Simulation summary

We ran PET-OMat-S (machine-learned potential) on a chromium dopant on a silver site ($\mathrm{Cr_{Ag}}$) in AgAlS$_2$ (silver aluminum disulfide) (P3m1) (1 in 9) and found that its energy of substitution is 0.5 eV. When Ag$_2$In$_2$Te$_3$S (C2) is calculated with r2SCAN meta-GGA, the effective mass of electrons is 0.07 mₑ. We ran r2SCAN+D3(BJ)-ATM on the (11-20) face of ZrTa$_2$WC$_4$ (R3m) (7.9 Å film) and found that its γ$_{surf}$ is 3.4 J m-2. When the (0 1 0) face of Sc$_6$PtSe$_5$ (C2/m) (5.7 Å film) is calculated with HSE06 hybrid DFT, the calculated energy band gap is 0.5 eV. When the (100) surface of La3Zn2Ga (Cmmm) (5.2 Å film) is calculated with r2SCAN+D3(BJ), the work function is 2.7 eV. We ran DFT (PBEsol) on a copper dopant on a platinum site ($\mathrm{Cu_{Pt}}$) (site 2 of 2) in MgScPt$_4$Si$_2$ (Amm2) (1 in 12) and found that its average DOS within approximately ±0.4 eV of the Fermi level is 0.300 states/eV per atom. When substitutional molybdenum ($\mathrm{Mo_{Ge}}$) (site 2 of 2) in 4H-germanium (P6$_3$/mmc) (1 in 32) is calculated with optB88-vdW, the net μ$_{spin}$ per cell is 2.059 Bohr magnetons and the maximum local spin moment is 1.611 Bohr magnetons. We ran MS-B86bl on the (1 1 0) face of RhCoAl$_2$ (Fm-3m) (8.2 Å film) and found that its calculated energy band gap is 0.0 eV. We ran r2SCAN meta-GGA on ZrTa2MoGe2 (Fmm2) and found that its lattice parameter a is 5.286 Å, its b-axis length is 8.836 Å, its cell length c is 8.794 Å, its calculated density is 11.23 g cm⁻³, its mean nearest-neighbour distance is 2.670 Å and its mean bond length at the Ge site for 10-fold coordination is 2.679 Å. We ran r2SCAN+D3(BJ) on the (11-20) face of AgInSe$_2$ (silver indium diselenide) (R3m) (4.3 Å film) and found that its calculated energy band gap is 2.2 eV. Experiment gives bulk AgInSe2 (I-42d) a band gap of 1.2 eV (powder, optical band gap). When Cl substituting for P in MnFe4B2P (Fmmm) (1 in 4) is calculated with DFT (PBEsol), the average DOS within approximately ±0.4 eV of the Fermi level is 0.854 states/eV per atom, the spin polarization near the Fermi level is -24.38 %, the net μ$_{spin}$ per cell is 32.49 Bohr magnetons and the maximum local spin moment is 1.959 Bohr magnetons. We ran rVV10 on a neutral sulfur vacancy ($\mathrm{V_{S}}$) (site 1 of 4) in TiMo$_3$S$_4$Se$_4$ (P3m1) (36-atom cell) and found that its average DOS within approximately ±0.4 eV of the Fermi level is 0.259 states/eV per atom. We ran HSE06 hybrid DFT on Ag$_3$VTe$_4$ (P-43m) and found that its ΔH$_f$ is -0.3 eV atom⁻¹. We ran PET-MAD-S 1.6 (machine-learned potential) on the (11-20) face of Y$_3$ScC$_2$Se$_2$ (P3m1) (7.3 Å film) and found that its γ$_{surf}$ is 1.3 J m-2. When a neutral aluminum vacancy ($\mathrm{V_{Al}}$) (site 1 of 3) in Ga$_4$Al$_3$N$_5$P$_2$ (Cm) (28-atom cell, from the pure elements) is calculated with r2SCAN meta-GGA, the ΔE$_f$ is 4.0 eV. We ran r2SCAN meta-GGA on the (10-10) surface of BaY3Ru (P63/mmc) (6.7 Å film) and found that its average DOS within approximately ±0.2 eV of the Fermi level is 1.329 states/eV per atom. When Sr$_2$Ca$_6$RhAg (Fm-3m) is calculated with r2SCAN meta-GGA, the average DOS within approximately ±0.4 eV of the Fermi level is 0.754 states/eV per atom. We ran EV93 on the (1 1 0) face of HfZrRuCo (F-43m) (4.5 Å film) and found that its average DOS within approximately ±0.2 eV of the Fermi level is 0.839 states/eV per atom, its spin polarization near the Fermi level is -1.22 % and its maximum local spin moment is 0.344 Bohr magnetons. We ran PBEsol+DMFT on the (0 1 0) face of ScNiP (Pnma) (3.7 Å film) and found that its calculated energy band gap is 0.0 eV. We ran HSE06 hybrid DFT on the (1 1 0) face of WRu$_5$Al$_4$ (P4/mmm) (8.4 Å film) and found that its work function is 4.8 eV. When NaCu$_4$Se$_4$ (P-3m1) is calculated with PET-OMat-S (machine-learned potential), the elastic stiffness coefficient c$_{11}$ is 82.14 GPa, the elastic stiffness coefficient c$_{12}$ is 48.47 GPa, the elastic stiffness coefficient c$_{13}$ is 12.42 GPa, the elastic stiffness coefficient c$_{33}$ is 76.71 GPa, the elastic stiffness coefficient c$_{44}$ is -28.51 GPa and the frequency of the highest optical mode at Γ in the computed cell is 227.0 cm^-1. We ran HSEsol on the (1 0 1) face of Rb$_2$TeBr$_6$ (rubidium hexabromotellurate) (I4/m) (6.2 Å film) and found that its calculated energy band gap is 3.1 eV. When bulk Rb2TeBr6 (Fm-3m) is measured, the optical gap is 2.07 eV (powder, UV-visible absorption edge). When a lead dopant on a gallium site ($\mathrm{Pb_{Ga}}$) (site 1 of 4) in In$_4$Ga$_4$PSb$_7$ (Pm) (1 in 8) is calculated with OFR2 (remark: doubtful: it includes the strain energy of another functional's geometry), the energy of substitution is 1.0 eV. When Pd$_2$Si (palladium silicide) (P-62m) is calculated with mBEEF, the average DOS within approximately ±0.4 eV of the Fermi level is 0.209 states/eV per atom.